{"formula": "orthorhombic AsIn2N (100)", "sg": "Pmn2_1", "case": "3.9 Å thick layer", "xc": "PBEsol", "calculated smallest direct gap [eV]": 1.801}
{"formula": "trigonal As3BIn2 (11-20)", "sg": "P3m1", "case": "8.1 Å thick layer", "xc": "PBEsol", "calculated smallest direct gap [eV]": 0.814}
{"formula": "tetragonal ordered Sn0.5Ge0.5O2 (100)", "sg": "P-42_1m", "case": "9.2 Å thick layer", "xc": "PBE0@PBE", "calculated smallest direct gap [eV]": 4.048}
{"formula": "trigonal SeTeW", "sg": "P-3m1", "case": "isolated sheet, 2 layers thick", "xc": "LDA (VWN)", "calculated smallest direct gap [eV]": 1.324}
{"formula": "PbFCl-type OSZr", "xc": "PBEsol", "calculated smallest direct gap [eV]": 0.595}
{"formula": "ZrO2", "sg": "Pca21", "case": "(010) surface, 10.1 Å film", "xc": "PBEsol", "calculated smallest direct gap [eV]": 3.416, "experimental value": "bulk ZrO2 (monoclinic, P21/c): smallest direct gap = 5.3 eV (electron energy loss spectroscopy)"}
{"formula": "cubic CaFH", "sg": "F-43m", "xc": "HSE06@PBE", "calculated smallest direct gap [eV]": 6.561}
{"formula": "monoclinic ordered Ge0.5Si0.5O2 (010)", "sg": "Pc", "case": "21.2 Å thick layer", "xc": "PBE0@PBE", "calculated smallest direct gap [eV]": 5.658}
{"formula": "trigonal ordered Cd0.5Zn0.5S0.5Se0.5 (11-20)", "sg": "P3m1", "case": "6.0 Å thick layer", "xc": "HSE06@PBE", "calculated smallest direct gap [eV]": 2.995, "experimental value": "Cd0.5Zn0.5S0.5Se0.5 (wurtzite, P63mc): band gap = 2.43 eV (film, 300 K, optical transmission)"}
{"formula": "AlF4Li", "case": "(110)-oriented film, roughly 9 angstroms thick", "xc": "HSE06@PBE", "calculated smallest direct gap [eV]": 8.979}
{"formula": "zinc blende GaP (110)", "case": "11.7 Å thick layer", "xc": "r2SCAN", "calculated smallest direct gap [eV]": 2.085, "experimental value": "bulk GaP (F-43m): smallest direct gap = 2.8 eV"}
{"formula": "monoclinic LiPS3 (110)", "sg": "C2/m", "case": "5.6 Å thick layer", "xc": "PBE0@PBE", "calculated smallest direct gap [eV]": 3.985}
{"formula": "BiSbTe3", "sg": "P21/m", "case": "sheet, 1 layer", "xc": "HSE06@PBE", "calculated smallest direct gap [eV]": 1.429}
{"formula": "trigonal O2Sn (0001)", "sg": "P3_221", "case": "10.4 Å thick layer", "xc": "PBE+D3", "calculated smallest direct gap [eV]": 1.690, "experimental value": "bulk O2Sn (rutile, P42/mnm): band gap = 3.5 eV"}
{"formula": "rhombohedral ordered In0.4Ga0.4Al0.2Sb (11-20)", "sg": "R3m", "case": "9.0 Å thick layer", "xc": "PBEsol", "calculated smallest direct gap [eV]": 0.916}
{"formula": "rhombohedral ordered CdS0.5Se0.5 (11-20)", "sg": "R3m", "case": "6.3 Å thick layer", "xc": "HSE06@PBE", "calculated smallest direct gap [eV]": 2.469}
{"formula": "CaMgO4", "sg": "P21/c", "xc": "HSE06@PBE", "calculated smallest direct gap [eV]": 5.872}
{"formula": "Sn2PtSSe5", "sg": "Cm", "case": "sheet, 2 layers", "xc": "HSE06", "calculated smallest direct gap [eV]": 2.052}
{"formula": "rhombohedral B2NP", "sg": "R3m", "xc": "HSE06@PBE", "calculated smallest direct gap [eV]": 2.311}
{"formula": "orthorhombic ordered PbS0.5Se0.5 (100)", "sg": "Pmn2_1", "case": "8.6 Å thick layer", "xc": "LDA", "calculated smallest direct gap [eV]": 1.062, "experimental value": "bulk PbS0.5Se0.5 (alloy, Fm-3m): band gap = 0.33 eV (300 K)"}
{"formula": "1T-CCl2Sc2", "sg": "P-3m1", "case": "isolated sheet, 1-layer", "xc": "LDA (VWN)", "calculated smallest direct gap [eV]": 1.060}
{"formula": "hexagonal AlInO3", "sg": "P6_3/mmc", "xc": "HSE06@PBE", "calculated smallest direct gap [eV]": 4.355}
{"formula": "orthorhombic CLi", "sg": "Immm", "xc": "r2SCAN", "calculated smallest direct gap [eV]": 3.844}
{"formula": "rhombohedral GaS", "sg": "R3m", "case": "isolated sheet, 1-layer", "xc": "HSE06@PBE", "calculated smallest direct gap [eV]": 3.695, "experimental value": "bulk GaS (P63/mmc): smallest direct gap = 2.79 eV (powder, diffuse reflectance)"}
{"formula": "monoclinic Cl3Y", "sg": "C2/m", "case": "isolated sheet, 1-layer", "xc": "HSE06@PBE", "calculated smallest direct gap [eV]": 6.639}
{"formula": "KYF4", "sg": "R-3m", "xc": "PBEsol", "calculated smallest direct gap [eV]": 7.239}
{"formula": "trigonal Al2AsInP2", "sg": "P3m1", "xc": "PBEsol", "calculated smallest direct gap [eV]": 1.067}
{"formula": "BaSr2O3", "sg": "P-3m1", "case": "(10-10) surface, 12.8 Å film", "xc": "PBEsol", "calculated smallest direct gap [eV]": 1.014}
{"formula": "h-MgO", "sg": "P63/mmc", "xc": "PBE", "calculated smallest direct gap [eV]": 3.282, "experimental value": "MgO (Fm-3m): band gap = 7.77 eV (reflectance)"}
{"formula": "monoclinic AlNbO4 (100)", "sg": "P2_1", "case": "14.6 Å thick layer", "xc": "r2SCAN", "calculated smallest direct gap [eV]": 3.049}
{"formula": "monoclinic Ga5InTe6", "sg": "Cm", "xc": "PBE0@PBE", "calculated smallest direct gap [eV]": 1.795}
{"formula": "LaNO4", "sg": "I41/amd", "case": "(110) surface, 5.0 Å film", "xc": "PBE0@PBE", "calculated smallest direct gap [eV]": 5.652}